cubic cerium hexaboride (CeB6) [Pm-3m] was studied in PBEsol (remark: without LO-TO splitting), where its highest Γ-point phonon frequency equals 1343 cm-1. Experimentally, it has a highest zone-centre phonon of 1271 cm⁻¹ (single crystal, 300 K, Raman scattering).
tetragonal BaSnO2Te [P4/mmm] was studied in MACE-MPA-0 (machine-learned potential) (remark: without LO-TO splitting), where its highest Γ-point phonon frequency equals 218 cm-1.
3R-moly disulfide was studied in LDA (remark: without LO-TO splitting), where its highest Γ-point phonon frequency equals 469 cm-1. As measured, MoS2 (P63/mmc) has a highest zone-centre phonon of 470 cm⁻¹ (300 K, infrared reflectivity).
Within PBEsol, phenacite-type trigermanium tetranitride (under biaxial strain of +1.5% in the (0001) plane) (remark: without LO-TO splitting) is found to have a highest Γ-point phonon frequency of 865 cm-1. Experimentally, unstrained Ge3N4 (Fd-3m) has a highest zone-centre phonon of 856 cm⁻¹ (powder, Raman spectroscopy).
Within PBEsol, Cs2S3 [Cmc21] (-2% biaxial strain in the (010) plane) (remark: without LO-TO splitting) is found to have a highest Γ-point phonon frequency of 459 cm-1.
zinc-blende AlAs [F-43m] (on the lattice of GaAs) was studied in GFN1-xTB (tight binding) (remark: without LO-TO splitting), where its highest Γ-point phonon frequency equals 278 cm-1. Experimentally, unstrained AlAs (zinc blende, F-43m) has a highest zone-centre phonon of 363 cm⁻¹ (Raman).
tetragonal RuMg [P4/mmm] was studied in PET-OMAD-S (machine-learned potential) (remark: without LO-TO splitting), where its highest Γ-point phonon frequency equals 331 cm-1.
wurtzite boron nitride was studied in PET-OMat-S (machine-learned potential) (remark: without LO-TO splitting), where its highest Γ-point phonon frequency equals 1111 cm-1. In experiments on BN (hexagonal, AA' stacking, P63/mmc), the highest zone-centre phonon is 1367 cm⁻¹ (infrared spectroscopy).
tetragonal CoCuAl2 [P4/mmm] was studied in WC (remark: without LO-TO splitting), where its highest Γ-point phonon frequency equals 364 cm-1.
Ga5Sb4Bi [I-4m2] was studied in PBE (remark: without LO-TO splitting), where its highest Γ-point phonon frequency equals 211 cm-1.
tetragonal lutetium oxide chloride (LuOCl) [P4/nmm] was studied in PBE (remark: without LO-TO splitting), where its highest Γ-point phonon frequency equals 573 cm-1.
Within PBE, rock-salt scandium(III) nitride ([001]–[110] shear strain: +2.25%) (remark: without LO-TO splitting) is found to have a highest Γ-point phonon frequency of 287 cm-1. In experiments on ScN (Fm-3m), the highest zone-centre phonon is 340.7 cm⁻¹ (film, spectroscopic ellipsometry).
Ga3PAs2 [P3m1] was studied in LDA (remark: without LO-TO splitting), where its highest Γ-point phonon frequency equals 369 cm-1.
cubic PtLiSi [F-43m] was studied in PBEsol (remark: without LO-TO splitting), where its highest Γ-point phonon frequency equals 433 cm-1.
hexagonal tungsten(IV) sulfide (WS2) [P6_3/mmc] (-0.75% uniaxial deformation along [1-100]) was studied in PBE+D3(BJ) (remark: without LO-TO splitting), where its highest Γ-point phonon frequency equals 440 cm-1. Experimentally, WS2 (P63/mmc) has a highest zone-centre phonon of 438 cm⁻¹ (at 300 K, by infrared reflectance, on a pressed pellet).
Within CHGNet 0.3.0 (machine-learned potential), orthorhombic PbSnSe2 [Pmm2] (with the lattice vectors of PbSnS2) (remark: without LO-TO splitting) is found to have a highest Γ-point phonon frequency of 89 cm-1.
Within GFN1-xTB (tight binding), tetragonal Si3Sn [P-4m2] (under biaxial strain of -1.6% in the (001) plane) (remark: without LO-TO splitting) is found to have a highest Γ-point phonon frequency of 467 cm-1.
Within LDA, cubic PbSrTi2O6 [Fm-3m] (remark: without LO-TO splitting) is found to have a highest Γ-point phonon frequency of 839 cm-1.
cubic caesium lead bromide (+1% uniaxial deformation along [110]) was studied in PBEsol (remark: without LO-TO splitting), where its highest Γ-point phonon frequency equals 94 cm-1.
zinc-blende SiGe [F-43m] was studied in GFN1-xTB (tight binding) (remark: without LO-TO splitting), where its highest Γ-point phonon frequency equals 332 cm-1. Experiment gives Si0.5Ge0.5 (diamond-type random alloy, Fd-3m) a highest zone-centre phonon of 490 cm⁻¹ (film, 300 K, Raman scattering).
low cristobalite (silicon(IV) oxide) (uniaxially strained by -1.5% along [001], zero transverse strain) was studied in SevenNet-0 (machine-learned potential) (remark: without LO-TO splitting), where its highest Γ-point phonon frequency equals 1161 cm-1. Experiment gives unstrained SiO2 (P41212) a highest zone-centre phonon of 1196 cm⁻¹ (powder, infrared spectroscopy).
hcp elemental magnesium (under biaxial strain of -1.2% in the (11-20) plane) was studied in MACE-MPA-0 (machine-learned potential) (remark: without LO-TO splitting), where its highest Γ-point phonon frequency equals 233 cm-1. Experiment gives unstrained Mg (hcp, P63/mmc) a highest zone-centre phonon of 7.23 THz (290 K, Γ3+ mode, from force-constant fit to measured phonon data).
Within PBEsol, CdZn3O4 [P3m1] (remark: without LO-TO splitting) is found to have a highest Γ-point phonon frequency of 561 cm-1.
hexagonal La2HfN2Se2 [P-6m2] was studied in MACE-MPA-0 (machine-learned potential) (remark: without LO-TO splitting), where its highest Γ-point phonon frequency equals 402 cm-1.
tetragonal PtPd2 [I4/mmm] was studied in EAM (force field) (remark: without LO-TO splitting), where its highest Γ-point phonon frequency equals 191 cm-1.
Within PET-MAD-S 1.6 (machine-learned potential), hexagonal magnesium telluride (MgTe) [P6_3mc] (remark: without LO-TO splitting) is found to have a highest Γ-point phonon frequency of 292 cm-1.
Within r2SCAN, α-elemental tin (remark: without LO-TO splitting) is found to have a highest Γ-point phonon frequency of 190 cm-1. In the lab, Sn (diamond cubic (alpha-Sn), Fd-3m) shows a highest zone-centre phonon of 198 cm⁻¹ (film, 300 K, Raman spectroscopy).
tetragonal Cu2CdZnO4 [P4/mmm] was studied in SevenNet-l3i5 (machine-learned potential) (remark: without LO-TO splitting), where its highest Γ-point phonon frequency equals 562 cm-1.
Within r2SCAN, cubic zirconium(IV) oxide (remark: without LO-TO splitting) is found to have a highest Γ-point phonon frequency of 575 cm-1. When ZrO2 (monoclinic, P21/c) is measured, the highest zone-centre phonon is 757 cm⁻¹ (highest Raman-active mode, Raman spectroscopy).
Within PBE, cubic Sc3SnGe [Pm-3m] (remark: without LO-TO splitting) is found to have a highest Γ-point phonon frequency of 377 cm-1.
Within PBE+D3(BJ), monoclinic MgZnCl4 [P2/m] (remark: without LO-TO splitting) is found to have a highest Γ-point phonon frequency of 330 cm-1.
orthorhombic In3PAs2 [Imm2] was studied in LDA (remark: without LO-TO splitting), where its highest Γ-point phonon frequency equals 315 cm-1.